Simulation summary

compound  space group  system  theory  remark  result  measured
rhombohedral GaAl₃P₃Sb  R3m, no. 160  -  HSE06  -  elastic constant C13 40.41 GPa; elastic constant C33 157.1 GPa; elastic constant C44 41.28 GPa; Poisson's ratio (Hill average) 0.255; Vickers hardness (empirical estimate) 6.960 GPa; longitudinal speed of sound in a polycrystal 6.445 km/s  -
tetragonal ordered Sc₀.₈Ga₀.₂N  I-4m2, no. 119  -  r²SCAN  -  elastic constant C13 133.4 GPa; elastic constant C33 197.9 GPa; elastic constant C44 71.14 GPa; Poisson's ratio (Hill average) 0.351; longitudinal speed of sound in a polycrystal 7.633 km/s; transverse speed of sound in a polycrystal 3.658 km/s  -
tetragonal Al₄SnSb₂Se  I-42m, no. 121  with the lattice vectors of Ga₄SnSb₂Se  GGA-PBEsol  -  elastic constant C13 42.92 GPa; elastic constant C33 79.06 GPa; elastic constant C44 34.43 GPa; Poisson's ratio (Hill average) 0.292; longitudinal speed of sound in a polycrystal 4.697 km/s; transverse speed of sound in a polycrystal 2.547 km/s  -
trigonal CoNiAl  P3m1, no. 156  -  GGA-PBEsol  -  elastic constant C13 94.01 GPa; elastic constant C33 320.3 GPa; elastic constant C44 75.10 GPa; largest spin moment on one atom 1.751 μB; Poisson's ratio (Hill average) 0.298; longitudinal speed of sound in a polycrystal 6.219 km/s  -
trigonal MgTe  P-3m1, no. 164  -  rev-vdW-DF2  -  elastic constant C13 10.70 GPa; elastic constant C33 20.85 GPa; elastic constant C44 6.34 GPa; Poisson's ratio (Hill average) 0.318  -
trigonal BaHfTa₂O₈  P-3m1, no. 164  -  GGA-PBEsol  -  elastic constant C13 34.78 GPa; elastic constant C33 94.24 GPa; elastic constant C44 18.40 GPa; Poisson's ratio (Hill average) 0.345; longitudinal speed of sound in a polycrystal 3.948 km/s; transverse speed of sound in a polycrystal 1.920 km/s  -
trigonal NaZnCoH₆  P312, no. 149  -  r²SCAN  -  elastic constant C13 16.42 GPa; elastic constant C33 48.68 GPa; elastic constant C44 11.71 GPa; Poisson's ratio (Hill average) 0.289; longitudinal speed of sound in a polycrystal 4.890 km/s; transverse speed of sound in a polycrystal 2.665 km/s  -
Mo7Co  R-3m  -  GGA-PBEsol  not the ground state  elastic constant C13 184.6 GPa; elastic constant C33 426.9 GPa; elastic constant C44 93.83 GPa; largest spin moment on one atom 1.426 μB; Poisson's ratio (Hill average) 0.331; longitudinal speed of sound in a polycrystal 6.262 km/s  -
tetragonal RuCo₂AlC  P4/mmm, no. 123  -  GGA-PBEsol  -  elastic constant C13 128.0 GPa; elastic constant C33 574.9 GPa; elastic constant C44 113.9 GPa; largest spin moment on one atom 0.421 μB; magnetocrystalline anisotropy (positive for an easy axis) 0.000 meV/atom; magnetocrystalline anisotropy per volume (positive for an easy axis) 0.001 MJ/m³  -
hexagonal close-packed Ni  -  -  r²SCAN  -  elastic constant C13 118.6 GPa; elastic constant C33 351.1 GPa; elastic constant C44 59.00 GPa; largest spin moment on one atom 0.746 μB; Poisson's ratio (Hill average) 0.313; longitudinal speed of sound in a polycrystal 5.973 km/s  Ni (Fm-3m): ordered moment 0.62 μB (for Ni, neutron scattering), longitudinal speed of sound 6.04 km/s (polycrystal, 295 K); Ni (fcc, Fm-3m): Poisson's ratio 0.32 (polycrystal)
rhombohedral Mg₂LuSbO₆  R3, no. 146  with the lattice vectors of Mg₂ScSbO₆  GGA-PBEsol  -  elastic constant C13 117.8 GPa; elastic constant C33 260.7 GPa; elastic constant C44 97.64 GPa; Poisson's ratio (Hill average) 0.290; longitudinal speed of sound in a polycrystal 6.693 km/s; transverse speed of sound in a polycrystal 3.637 km/s  -
Ta2Ga  I4/mmm  -  SOGGA  -  elastic constant C13 127.3 GPa; elastic constant C33 337.7 GPa; elastic constant C44 101.9 GPa; Poisson's ratio (Hill average) 0.308  -
rhombohedral AuAlSe₂  R-3m, no. 166  -  r²SCAN  -  elastic constant C13 40.82 GPa; elastic constant C33 282.3 GPa; elastic constant C44 7.87 GPa; Poisson's ratio (Hill average) 0.352  -
rhombohedral Sr₂PI  R-3m, no. 166  with the lattice vectors of Sr₂AsI  HSE06  -  elastic constant C13 12.53 GPa; elastic constant C33 39.85 GPa; elastic constant C44 13.57 GPa; Poisson's ratio (Hill average) 0.225; longitudinal speed of sound in a polycrystal 3.527 km/s; transverse speed of sound in a polycrystal 2.100 km/s  -
tetragonal VGe₂  I4/mmm, no. 139  -  HSE06  -  elastic constant C13 80.20 GPa; elastic constant C33 308.6 GPa; elastic constant C44 159.8 GPa; Poisson's ratio (Hill average) 0.193; longitudinal speed of sound in a polycrystal 6.428 km/s; transverse speed of sound in a polycrystal 3.966 km/s  -
MgSc2SiSe6  R-3  -  LDA  -  elastic constant C13 37.84 GPa; elastic constant C33 121.2 GPa; elastic constant C44 33.11 GPa; Poisson's ratio (Hill average) 0.266; longitudinal speed of sound in a polycrystal 4.376 km/s; transverse speed of sound in a polycrystal 2.469 km/s  -